DFT results

G0W0+BSE gives C$_{2}$H$_{8}$ClNOPb [P-1, triclinic] a ground-state direct-exciton binding energy of 1.809 eV and an E$_{X}$ (lowest bright state) of 3.358 eV.
r²SCAN gives ordered Al$_{0.8}$Ga$_{0.2}$Sb [I-4, tetragonal] a transverse wave speed c$_{T}$ in a polycrystalline solid of 2.718 km s⁻¹ and a θ$_{D}$ from elastic constants of 291.1 K.
HSE gives Sn$_{2}$ZnSe$_{3}$ [Immm, orthorhombic] a density of states within about 0.2 eV of the Fermi energy of 0.059 states/eV per atom.
GGA-PBEsol gives MoGe$_{2}$ [P6$_{2}$22, hexagonal] (+0.75% (0001) biaxial strain) a volume per atom of 15.0 Å³ per atom. Measurements on unstrained MoGe2 (Pnma) find a volume of 15.65 Å³/atom (diffraction).
GGA-PBEsol predicts that Ir2CoAl3 [P4/mmm] has a transverse wave speed c$_{T}$ in a polycrystalline solid of 3.381 km s⁻¹ and a θ$_{D}$ from elastic constants of 479.6 K.
LAK predicts that Rh$_{3}$Pu [Pm-3m, cubic] has a theoretical band-gap energy of 0.00 eV. In the lab, it shows a band gap of 0 eV (AuCu3 type, metallic, no gap).
rVV10 gives hexagonal La$_{2}$O$_{2}$S a theoretical band-gap energy of 2.84 eV.
rVV10 gives alpha-oxygen (O) (initialized in the C2/m phase) a maximum local spin moment of 0.645 Bohr magnetons.
BLYP gives Ni$_{2}$Pt$_{3}$Pd$_{2}$ [I4mm, tetragonal] a net spin moment of 0.26 μB/atom.
r²SCAN predicts that Ga$_{5}$Fe$_{2}$Sr [Immm, orthorhombic] (remark: doubtful; without LO-TO splitting) has a highest optical phonon frequency at Γ of 311 cm-1.
r²SCAN gives SnZn$_{2}$Ni$_{4}$Fe [P4/mmm, tetragonal] (keeping the FeIr$_{4}$Zn$_{2}$Sn lattice) a density of states within about 0.2 eV of the Fermi energy of 0.831 states/eV per atom, a near-E$_{F}$ spin polarization of -52.34 % and a maximum local spin moment of 3.375 Bohr magnetons.
LDA gives AuYSi [P6$_{3}$/mmc, hexagonal] a ΔH$_{f}$ of -0.92 eV per atom.